{"compound": "orthorhombic Al8Ag2Ni2W3Ru", "space_group": "Fmmm, orthorhombic", "system": "fixed RuW3Ni2Cu2Al8 cell", "method": "DFT-PBEsol", "calculated band gap [eV]": 0.0}
{"compound": "tetragonal magnesium (Mg)", "space_group": "I4/mmm, tetragonal", "method": "WC", "elastic constant C44 [GPa]": 35.16}
{"compound": "hexagonal CoMn9Re4", "space_group": "P63/mmc, hexagonal", "method": "DFT-PBE", "formation energy [eV/atom]": 0.3}
{"compound": "hexagonal GaAuU", "space_group": "P63/mmc, hexagonal", "method": "DFT-HSE06", "formation energy [eV/atom]": -0.6}
{"compound": "tetragonal CuFeTa2", "space_group": "P4/mmm, tetragonal", "method": "HISS", "net magnetic moment [μB/atom]": 0.3}
{"compound": "tetragonal Co3Cr", "space_group": "I4/mmm, tetragonal", "system": "under biaxial strain of +0.5% in the (001) plane", "method": "DFT-PBEsol", "remark": "doubtful", "density of states within about 0.2 eV of the Fermi level [states/eV per atom]": 1.241, "mean Fermi velocity [10⁵ m/s]": 2.440, "spin polarisation near the Fermi level [%]": -23.40, "largest spin moment on one atom [μB]": 0.984, "energy relative to the unstrained cell [meV/atom]": 0.575, "mean in-plane stress, positive in tension [GPa]": 1.871}
{"compound": "trigonal ordered Mg0.125Hg0.875S0.5Se0.5", "space_group": "P3m1, trigonal", "method": "DFT-r2SCAN", "lattice constant a [Å]": 4.263, "lattice constant c [Å]": 27.92, "density [g/cm³]": 7.077, "mean distance to the nearest neighbour [Å]": 2.591, "shortest distance from Se to its first shell of neighbours [Å]": 2.590, "longest distance from Se to its first shell of neighbours [Å]": 2.695}
{"compound": "tetragonal NiCo7", "space_group": "I4/mmm, tetragonal", "method": "DFT-r2SCAN", "formation energy [eV/atom]": 0.0}
{"compound": "orthorhombic Ni2Fe2Mn3", "space_group": "Imm2, orthorhombic", "system": "pressurized to 15 GPa", "method": "DFT-PBEsol", "remark": "doubtful", "lattice constant a [Å]": 2.374, "lattice constant b [Å]": 3.458, "lattice constant c [Å]": 16.76, "density [g/cm³]": 9.508, "mean distance to the nearest neighbour [Å]": 2.371, "shortest distance from Ni to its first shell of neighbours [Å]": 2.364}
{"compound": "In2Al4As5P", "space_group": "P3m1", "method": "DFT-PBEsol", "hole mass (harmonic mean over directions) [m_e]": 0.203, "shear modulus (Hill average) [GPa]": 34.07, "Young's modulus (Hill average) [GPa]": 87.54, "elastic constant C11 [GPa]": 116.8, "elastic constant C12 [GPa]": 47.67}
{"compound": "monoclinic VLiPO5", "space_group": "C2/m, monoclinic", "method": "DFT-r2SCAN", "volume [Å³/atom]": 13}
{"compound": "orthorhombic Al2SiO5", "space_group": "Cmcm, orthorhombic", "method": "DFT-r2SCAN", "formation energy [eV/atom]": -3.1, "experiment": "Al2SiO5 (sillimanite, Pnma): formation enthalpy = -2587.8 kJ/mol (298 K)"}
{"compound": "ilmenite-type cadmium titanate", "method": "DFT (LDA)", "calculated smallest direct gap [eV]": 2.980, "experiment": "CdTiO3 (R-3): band gap = 4.0 eV (film, 151.04 nm, UV-Vis transmission)"}
{"compound": "rhombohedral C3H12GaN", "space_group": "R3m, rhombohedral", "system": "pressurized to 2 GPa", "method": "rVV10", "volume [Å³/atom]": 8, "experiment": "C3H12GaN (R3m) at ambient pressure: volume = 9.78 Å³/atom (150 K, diffraction)"}
{"compound": "monoclinic TiHf2ScC4", "space_group": "P2/m, monoclinic", "method": "BEEF-vdW", "formation energy [eV/atom]": -0.8}
{"compound": "rhombohedral Sn6AuCo", "space_group": "R-3, rhombohedral", "method": "DFT-HSE06", "calculated band gap [eV]": 0.0}